DFT results

TiSiO₄ [Cmmm, no. 65] by r2SCAN => volume 9.1 Å³ per atom
bromargyrite (AgBr) by PBEsol => energy of formation -0.38 eV per atom [experimental value: formation enthalpy = -0.5157 eV/atom (298 K)]
2H-WSe₂, -4.5% (0001) biaxial strain by MACE-MPA-0+D3(BJ) (machine-learned potential) => volume 19.2 Å³ per atom [experimental value: unstrained WSe2 (P63/mmc): volume = 20.26 Å³/atom (diffraction)]
Zr₂N₂S [P3̄m1, no. 164], -2.4% (112̄0) biaxial strain by PET-OMat-S+D3(BJ) (machine-learned potential) => volume 13.9 Å³ per atom [experimental value: unstrained Zr2N2S (P-3m1): volume = 14.43 Å³/atom (diffraction)]
MoZr₂HfO₈ [P4̄m2, no. 115] by vdW-DF-C09 => net moment 0.17 μB per atom
Au₂Li₇N₃ [R3̄m, no. 166] by MACE-MPA-0+D3(BJ) (machine-learned potential) => bulk modulus 83 GPa
Ba2ScTaO6 [P4/mmm] by AM05 => lowest optical phonon at the zone centre (negative if imaginary) -93.09 cm⁻¹
Zr2Mo2C3Si [P63mc], -1% uniaxial strain along [0001] by PET-MAD-S 1.6 (machine-learned potential) => volume 12.9 Å³ per atom
YScAlN3 [Imm2] by PBE => volume 11.8 Å³ per atom
Cs2TeCl6 [Fm-3m] by LDA => shear modulus (Hill average) 9.87 GPa, Young's modulus (Hill average) 25.36 GPa, elastic constant C11 29.24 GPa, elastic constant C12 14.87 GPa, elastic constant C44 12.21 GPa
Ti₂CaBaO₆ [P4/mmm, no. 123], +1.5% (001) biaxial strain by HSE06+D3(BJ) => theoretical smallest direct gap 3.510 eV
Ga₂Co₃Mn₃N₂ [Pmmm, no. 47], -3% (100) biaxial strain by PET-OMat-S (machine-learned potential) => volume 10.2 Å³ per atom
Al₃InC₃ [P6̄m2, no. 187], ε_[11̄00] = -1.5%, uniaxial by MACE-MPA-0 (machine-learned potential) => volume 13.6 Å³ per atom
In₂PI [R3m, no. 160] by PBE+D3(BJ) => mean electron mass 0.41 electron masses
TiWS₃Te [P3m1, no. 156] by LDA => net moment 0.00 μB per atom
Sn₄Ge₇Si [P3m1, no. 156], -1.6% (0001) biaxial strain by LDA => volume 24.9 Å³ per atom
GaLiNCl [R3m, no. 160] by LDA (remark: doubtful: it includes the strain energy of another functional's geometry) => energy of formation -1.01 eV per atom
Fe2Ga [Cmmm] by PBEsol => density 8.329 g/cm³, mean distance to the nearest neighbour 2.405 Å, lattice constant a 4.071 Å, lattice constant b 7.044 Å, lattice constant c 2.523 Å, mean distance from the Ga site to its 14 nearest neighbours 2.646 Å
zinc-blende ZnS [F-43m] by PBEsol => energy relative to the P3m1 structure -0.87 meV/atom
CuLi₄AsF₃ [P6/mmm, no. 191], under +3.6% shear between [0001] and [112̄0] by PET-MAD-S 1.6 (machine-learned potential) => energy relative to the unstrained cell 0.404 meV/atom, shear stress 0.283 GPa
Hf2TiVO8 [C2/m] by r2SCAN => net moment 0.08 μB per atom
Ca₃SrO₄ [R3̄m, no. 166] by PBE+D3(BJ) => theoretical smallest direct gap 3.760 eV
SnSiO4 [Cmmm] by GW (G0W0@PBE) => theoretical smallest direct gap 3.688 eV
chalcopyrite BeSiN₂, ε_[001] = -1.6%, uniaxial by PBEsol => volume 8.3 Å³ per atom [experimental value: unstrained BeSiN2 (Pna21): volume = 8.36 Å³/atom (diffraction)]
Ge3Si5 [Cm], at 6 GPa by HSE06@PBE => theoretical band gap 0.78 eV
Zn₄CdMgO₆ [R3, no. 146] by LDA => mean electron mass 0.17 electron masses
Pd₂GeBi [Cm, no. 8] by PET-MAD-S 1.6 (machine-learned potential) => lowest optical phonon at the zone centre (negative if imaginary) -45.57 cm⁻¹
AlLiS₂ [P3m1, no. 156] by PBE => density 1.972 g/cm³, mean distance to the nearest neighbour 2.262 Å, lattice constant a 3.854 Å, lattice constant c 19.26 Å, mean distance from the Al site to its first shell of neighbours 2.305 Å
NiAs-type MoN [P6₃/mmc, no. 194], (0001) biaxial strain, ε_∥ = +1.5%, ε_⊥ = 0 by PBE => density of states within about 0.2 eV of the Fermi level 0.501 states/eV per atom, mean Fermi velocity 6.628 10⁵ m/s, energy relative to the unstrained cell 10.08 meV/atom, mean in-plane stress, positive in tension 10.80 GPa
SiGe5N8 [Pm], +1.5% biaxial strain in the (001) plane by LDA => volume 12.1 Å³ per atom
Al₂GaP₃ [I4̄m2, no. 119] by PBEsol => bulk modulus 86 GPa
GaInCu₂O₄ [P3̄m1, no. 164], at p = 3 GPa by PBEsol => lattice constant a 3.107 Å, lattice constant c 11.53 Å, density 6.473 g/cm³, mean distance to the nearest neighbour 1.890 Å, shortest distance from Ga to its first shell of neighbours 2.032 Å, longest distance from Ga to its first shell of neighbours 2.032 Å